{"formula": "Zr3Te", "sg": "I-4", "xc": "PBEsol", "volume [Å³ per atom]": 22.2}
{"formula": "NaCl-type calcium selenide", "xc": "r2SCAN+rVV10", "volume [Å³ per atom]": 25.8}
{"formula": "Zn2SiSe4", "sg": "I-42m", "xc": "r2SCAN+rVV10", "volume [Å³ per atom]": 23.5}
{"formula": "scandium(III) selenide (Sc2Se3)", "sg": "Fddd", "xc": "r2SCAN+rVV10", "volume [Å³ per atom]": 23.8}
{"formula": "Ba8Sr8Ca8Mo8O47S", "sg": "Imm2", "xc": "r2SCAN", "volume [Å³ per atom]": 14.7}
{"formula": "Ba4DyO(BO3)3", "sg": "Cm", "xc": "r2SCAN+rVV10", "volume [Å³ per atom]": 15.8}
{"formula": "YCoW2O8", "sg": "P1", "xc": "r2SCAN+U", "volume [Å³ per atom]": 11.9}
{"formula": "Mg2Si", "sg": "Fm-3m", "xc": "r2SCAN", "volume [Å³ per atom]": 21.2, "expt.": "volume = 21.22 Å³/atom (diffraction)"}
{"formula": "Cs2Ag2ZrTe4", "sg": "C222", "xc": "HSE06+D3", "volume [Å³ per atom]": 34.3, "expt.": "volume = 35.74 Å³/atom (diffraction)"}
{"formula": "Rb2TiTeO6", "sg": "R3", "xc": "r2SCAN", "volume [Å³ per atom]": 15.9}
{"formula": "YPaO4", "sg": "I4_1/amd", "xc": "r2SCAN", "volume [Å³ per atom]": 12.9}
{"formula": "zirconium pentatelluride (ZrTe5)", "sg": "Cmcm", "xc": "r2SCAN+D4", "volume [Å³ per atom]": 34.4}
{"formula": "gamma-In2Se3", "sg": "P61", "xc": "r2SCAN+rVV10", "volume [Å³ per atom]": 28.9, "expt.": "volume = 28.22 Å³/atom (diffraction)"}
{"formula": "PbLu2O2", "sg": "I4/mmm", "xc": "r2SCAN", "volume [Å³ per atom]": 19.4}
{"formula": "CuHf6N4", "sg": "P-3m1", "xc": "r2SCAN", "volume [Å³ per atom]": 13.7}
{"formula": "InGaSnO5", "sg": "P2/m", "xc": "r2SCAN", "volume [Å³ per atom]": 12.8}
{"formula": "Hf2AsP", "sg": "P6_3/mmc", "xc": "r2SCAN", "volume [Å³ per atom]": 19.0}
{"formula": "ZnMo2O4", "sg": "Fd-3m", "xc": "r2SCAN+U", "volume [Å³ per atom]": 12.0}
{"formula": "BiSbTe", "sg": "Pnma", "xc": "r2SCAN+rVV10", "volume [Å³ per atom]": 33.1}
{"formula": "tin selenide (SnSe)", "sg": "Pnma", "xc": "HSE06+D3", "volume [Å³ per atom]": 25.2, "expt.": "SnSe (Fm-3m): volume = 27.27 Å³/atom (diffraction)"}
{"formula": "YPd5Al2", "sg": "I4/mmm", "xc": "r2SCAN", "volume [Å³ per atom]": 15.7}
{"formula": "MgCoGe2O6", "sg": "C2/c", "xc": "r2SCAN", "volume [Å³ per atom]": 10.9}
{"formula": "Zr6Rh7Ga16", "sg": "Fm-3m", "xc": "PBEsol", "volume [Å³ per atom]": 15.8}
{"formula": "Mg4Hg11MoSe16", "sg": "Fmm2", "xc": "r2SCAN+rVV10", "volume [Å³ per atom]": 28.0}